Simulation summary

With DFT-PBE, we obtain for the (110) surface of Au (Im-3m) (4.7 Å film) an electron work function of 5.35 eV. Measurements on Au (fcc, Fm-3m) find a work function of 5.37 eV ((110) face).

Calculations on a sheet of 1T-TaS2 (P-3m1) (2 layers) with PBE+D3(BJ) yield an electron work function of 5.09 eV. Measurements on TaS2 (P-3m1) find a work function of 5.2 eV.

With DFT-PBE, we obtain for the (010) surface plane of orthorhombic TiHfSi₄ (Amm2, #38) (film thickness 7.2 Å) an electron work function of 4.50 eV.

Calculations on a thin film exposing the (001) face of Pt₂GeSi (thickness: approx. 11 Å, indexing: ordered cell, substitution: Sn for outermost Si) with DFT-PBEsol yield an electron work function of 4.37 eV.

With DFT-r2SCAN, we obtain for a two-dimensional crystal of hexagonal niobium diselenide (P6₃/mmc, #194) (3-layer) an electron work function of 5.08 eV.

Calculations on the (10-10) surface plane of hexagonal hafnium nitride (P6₃/mmc, #194) (film thickness 5.5 Å) with DFT (LDA) yield an electron work function of 4.04 eV. Experiment gives HfN (Fm-3m) a work function of 3.7 eV.

Calculations on the (11-20) surface plane of hexagonal AgCo (P-6m2, #187) (film thickness 6.8 Å) with DFT-PBE yield an electron work function of 4.26 eV.

Calculations on the (110) surface plane of B2 RuAl (Pm-3m, #221) (film thickness 4.2 Å) with DFT-PBE yield an electron work function of 4.55 eV.

Calculations on the (010) surface plane of orthorhombic Ti₃CN₂ (Cmmm, #65) (film thickness 6.4 Å) with rev-vdW-DF2 yield an electron work function of 3.68 eV.

Calculations on the (010) surface plane of orthorhombic NiIrSi₂ (Pmc2₁, #26) (film thickness 12.0 Å) with DFT-PBE yield an electron work function of 4.66 eV.

With DFT-r2SCAN, we obtain for the (010) surface plane of MnP-type palladium monogermanide (Pnma, #62) (film thickness 5.4 Å) an electron work function of 4.47 eV.

Calculations on the (100) surface plane of tetragonal BiSr₄Sb (I4mm, #107) (film thickness 10.0 Å) with DFT-PBEsol yield an electron work function of 2.45 eV.

Calculations on the (100) surface plane of monoclinic InSc₂N₃ (P2₁/m, #11) (film thickness 16.6 Å) with DFT (LDA) yield an electron work function of 5.44 eV.

With DFT-PBE, we obtain for the (10-10) surface plane of L11 CuPt (R-3m, #166) (film thickness 3.9 Å) an electron work function of 5.26 eV.

Calculations on the (010) surface plane of orthorhombic titanium monosilicide (Cmmm, #65) (film thickness 12.3 Å) with DFT-PBE yield an electron work function of 3.59 eV.

Calculations on the (100) surface of YVAl6 (I4mm) (6.0 Å film) with DFT-PBEsol yield an electron work function of 4.11 eV.

With DFT-PBE, we obtain for the (100) surface plane of monoclinic Ni₃Pt₂ (C2/m, #12) (film thickness 7.5 Å) an electron work function of 5.24 eV.

Calculations on the (100) surface of Co3Ag (I4/mmm) (5.5 Å film) with DFT-PBE yield an electron work function of 4.56 eV.

With PBE+D3(BJ), we obtain for a sheet of TaMoSe4 (Cm) (2 layers) an electron work function of 5.41 eV.

Calculations on the (11-20) surface plane of rhombohedral SnIn₃Au₂ (R3m, #160) (film thickness 7.0 Å) with DFT-PBEsol yield an electron work function of 4.30 eV.

Calculations on a sheet of HfTaTe4 (P2/m) (2 layers) with rev-vdW-DF2 yield an electron work function of 4.69 eV.

Calculations on a thin film exposing the (11-20) face of aluminum diboride (approx. thickness 8 Å, W instead of the outermost Al) with SCAN yield an electron work function of 5.24 eV.

With r2SCAN+rVV10, we obtain for the (11-20) surface plane of delafossite CoPtO₂ (film thickness 4.2 Å) an electron work function of 4.76 eV.

Calculations on the (11-20) surface of TlAuP2 (R3m) (8.1 Å film) with PBE+D3 yield an electron work function of 5.16 eV.